Calculated properties

* Al3InP3Sb (R3m), (11-20) face, t_film = 8.1 Å: HSEsol computed smallest direct gap 1.887 eV
* ZrHf3Sr4O12 (P-1), N_{O} (site 6 of 6), 1 in every 24 substituted: HSE06 computed widest gap near the Fermi level 2.393 eV, computed gap between filled and empty levels 2.322 eV, net spin moment of the cell 1 μB, largest spin moment on one atom 0.707 μB
* NiCo2Fe2 (R3m), (11-20) face, t_film = 3.7 Å: HSE06 (remark: doubtful: it includes the strain energy of another functional's geometry) surface energy 1.92 J/m2
* KYO2 (P63/mmc), (11-20) surface, 3.4 Å film: HSE06 computed band gap 3.70 eV
* AlPt2Co (P4/mmm), Pb_{Al}, 1 in every 8 substituted: r2SCAN spin polarisation near the Fermi level -48.76 %, largest spin moment on one atom 1.949 μB
* NiCo3P4 (Pm), neutral V_{P} (next to 5 Co and 1 Ni), 32-atom supercell: HSE06 density of states within about 0.4 eV of the Fermi level 0.302 states/eV per atom
* D022 NbAl3 (I4/mmm), Ni substituting for Nb, 1 in 9: rMS-RPBEl density of states within about 0.4 eV of the Fermi level 0.191 states/eV per atom
* Cu4AgIn3Co2 (Amm2): PBEsol net magnetic moment 0.30 μB/atom
* B-V2O5 (C2/c), C_{O} (site 1 of 3), C doping level: 5%: r2SCAN net spin moment of the cell 2 μB, largest spin moment on one atom 0.857 μB
* anti-CdI2-type Ta2C, Lu_{Ta}, 1 in every 18 substituted: MS0 density of states within about 0.4 eV of the Fermi level 0.377 states/eV per atom
* SnPt8 (I4/mmm): SevenNet-l3i5 (machine-learned potential) volume 16.2 Å³/atom
* Hf2InSc3N6 (Pm), neutral B_{i}, 24-atom host supercell, chemical potentials taken from the elemental phases: PET-MAD-S 1.6 (machine-learned potential) formation energy 4.35 eV
* UO2Br, two-dimensional structure: PBEsol lattice constant a 3.967 Å, lattice constant b 4.111 Å, mean distance to the nearest neighbour 2.298 Å, height between the outermost atoms 7.428 Å, mean distance from Br to its 3 nearest neighbours 2.950 Å
* Zr4CN3 (P-3m1), (11-20) face, t_film = 6.4 Å: HISS work function 3.60 eV
* Zr6CoSn2 (P-62m), Sc substituting for Zr (13-fold site), 1 in 18: r2SCAN substitution energy -0.02 eV
* FeNiGe (P63/mmc), (11-20) surface, 8.0 Å film: N12 (remark: not the ground state; doubtful: it includes the strain energy of another functional's geometry) surface energy 1.75 J/m2
* GaPd2S3 (Cm): r²SCAN-L (remark: doubtful: it includes the strain energy of another functional's geometry) formation energy -0.48 eV/atom
* Au2Ni5Ir (Immm): PBEsol (remark: doubtful) density of states within about 0.4 eV of the Fermi level 1.678 states/eV per atom, spin polarisation near the Fermi level -19.58 %, largest spin moment on one atom 0.380 μB
* SnMg4Sb (P4/mmm), (101) face, t_film = 15.7 Å: r2SCAN density of states within about 0.2 eV of the Fermi level 0.415 states/eV per atom
* AgSc3Mg2 (P4/mmm): optB88-vdW density of states within about 0.4 eV of the Fermi level 1.093 states/eV per atom
* Rb3As2 (C2/c), (110) surface, 18.9 Å film: HISS computed band gap 0.00 eV
* monoclinic wolframite NbScO4, Ag_{Sc}, 1 in every 4 substituted: LDA computed widest gap near the Fermi level 2.322 eV, computed gap between filled and empty levels 0.000 eV; vs experiment: NbScO4 (P2/c): optical gap = 4.8 eV (from a fit with excitons, not a Tauc plot, at room temperature, by diffuse reflectance, on a powder)
* HfWSi2C4 (P3m1), N substituting for C (next to 4 Si), 1 in 16: SevenNet-0 (machine-learned potential) substitution energy -1.46 eV
* Cr2TiZr2N5 (R3m): PBEsol (remark: not the ground state) density of states within about 0.4 eV of the Fermi level 0.339 states/eV per atom, spin polarisation near the Fermi level -15.70 %, largest spin moment on one atom 1.902 μB